DFT results

Within HSE06@PBE, an isolated sheet of AlNbAs2Br2 (Pm) (2 layers) (remark: doubtful) is found to have an E_vac − E_CBM of 4.87 eV.
anti-CdCl2-type cesium oxide(11-20) (8.3 Å film) was studied in DFT (r2SCAN), where its E_vac − E_CBM equals 0.97 eV. In experiments on Cs2O (R-3m), the electron affinity is 0.6 eV.
ordered Mg0.25Cd0.5Zn0.25Te(010) (Cm) (9.2 Å film) was studied in DFT-PBE, where its E_vac − E_CBM equals 3.74 eV.
matlockite-type barium hydride chloride(100) (6.6 Å film) was studied in DFT-PBE, where its E_vac − E_CBM equals 1.36 eV.
Within PBEsol+D3(BJ), alpha-magnesium hydride(001) (4.5 Å film) is found to have an E_vac − E_CBM of 2.03 eV.
Within PBE0@PBE, a sheet of MoSTe (Cm) (1 layer) is found to have an E_vac − E_CBM of 3.28 eV.
A sheet of Bi2Te2S (R-3m) (3 layers) was studied in PBE+D3(BJ), where its E_vac − E_CBM equals 4.58 eV.
Within DFT-PBEsol, ordered AlP0.2As0.8(010) (Cm) (4.0 Å film) is found to have an E_vac − E_CBM of 3.81 eV.
wurtzite gallium arsenide(11-20) (10.2 Å film) was studied in PBE+D3(BJ), where its E_vac − E_CBM equals 3.83 eV. Experiment gives GaAs (cubic, F-43m) an electron affinity of 4.07 eV.
Within HSE06@PBE, a sheet of GaSe (P-6m2) (4 layers) is found to have an E_vac − E_CBM of 3.73 eV. Experiment gives GaSe (phase not stated) an electron affinity of 3.35 eV.
α-gallium oxide(10-11) (R-3c) (4.1 Å film) was studied in DFT-PBE, where its E_vac − E_CBM equals 4.68 eV. Experimentally, Ga2O3 (C2/m) has an electron affinity of 4 eV.
Within hybrid DFT (HSE06), an isolated sheet of ordered InSe0.5Te0.375S0.125 (remark: doubtful) is found to have an E_vac − E_CBM of 4.02 eV.
Within DFT-PBEsol, an isolated sheet of MgSn5O6 (remark: doubtful) is found to have an E_vac − E_CBM of 2.80 eV.
A sheet of Sb2Te3 (R-3m) (1 layer) was studied in hybrid DFT (HSE06), where its E_vac − E_CBM equals 4.09 eV.
The (11-20) surface of GaAlN2 (R3m) (4.7 Å film) was studied in DFT-PBEsol, where its E_vac − E_CBM equals 4.02 eV.
Within DFT-PBE, Al2Ge2O7(001) (C2/c) (13.7 Å film) is found to have an E_vac − E_CBM of 4.44 eV.
Within DFT (r2SCAN), the (010) surface of GeSn2N4 (P21/m) (5.0 Å film) is found to have an E_vac − E_CBM of 5.80 eV.
ordered Mg0.5Zn0.5Te(11-20) (P3m1) (4.4 Å film) was studied in HSE06@PBE, where its E_vac − E_CBM equals 2.73 eV.
Within DFT (r2SCAN), an isolated sheet of ordered Sb2S1.5Te1.5 (Cm) (1 layer) (remark: doubtful) is found to have an E_vac − E_CBM of 4.84 eV.
Within PBE0@PBE, zinc selenide(110) (8.0 Å film) is found to have an E_vac − E_CBM of 3.14 eV. In the lab, it shows an electron affinity of 4.12 eV ((110) face, photoemission ionisation energy minus band gap).
Within r2SCAN+D3(BJ)-ATM, Ga2BSbAs2(11-20) (P3m1) (7.8 Å film) is found to have an E_vac − E_CBM of 4.17 eV.
A sheet of WMoS3Se (Cm) (3 layers) was studied in DFT-PBEsol (remark: doubtful), where its E_vac − E_CBM equals 5.03 eV.
ordered Sn0.2Ge0.8Se0.2Te0.8(11-20) (R3m) (4.2 Å film) was studied in DFT-PBEsol, where its E_vac − E_CBM equals 4.00 eV.
An isolated sheet of 1T-tin disulfide (2 layers) was studied in DFT (r2SCAN), where its E_vac − E_CBM equals 5.22 eV. In experiments on SnS2 (P-3m1), the electron affinity is 4.24 eV.
wurtzite gallium antimonide(11-20) (8.6 Å film) was studied in DFT-PBEsol, where its E_vac − E_CBM equals 3.90 eV. Experiment gives GaSb (F-43m) an electron affinity of 4.06 eV (approximate value).
Within DFT-PBEsol, cubic aluminum nitride(110) (F-43m) (4.6 Å film) is found to have an E_vac − E_CBM of 3.62 eV. When AlN (P63mc) is measured, the electron affinity is 1.9 eV.
An isolated sheet of Bi2SSeTe (R3m) (1 layer) was studied in HSE06@PBE (remark: doubtful), where its E_vac − E_CBM equals 4.77 eV.
An isolated sheet of tetradymite-type Sb2SeTe2 (R-3m) (1 layer) was studied in PBE+D3, where its E_vac − E_CBM equals 4.23 eV.
Within hybrid DFT (HSE06), cubic silver oxide(111) (Pn-3m) (10.9 Å film) is found to have an E_vac − E_CBM of 4.21 eV.
zinc-blende Si0.5Ge0.5(110) (5.9 Å film, hydrogen-capped) was studied in PBE0@PBE, where its E_vac − E_CBM equals 2.59 eV.
Within DFT (LDA), SnHfO4(110) (I41md) (4.8 Å film) is found to have an E_vac − E_CBM of 5.77 eV.
A sheet of 1T-HfS2 (P-3m1) (1 layer) was studied in optB86b-vdW, where its E_vac − E_CBM equals 5.27 eV.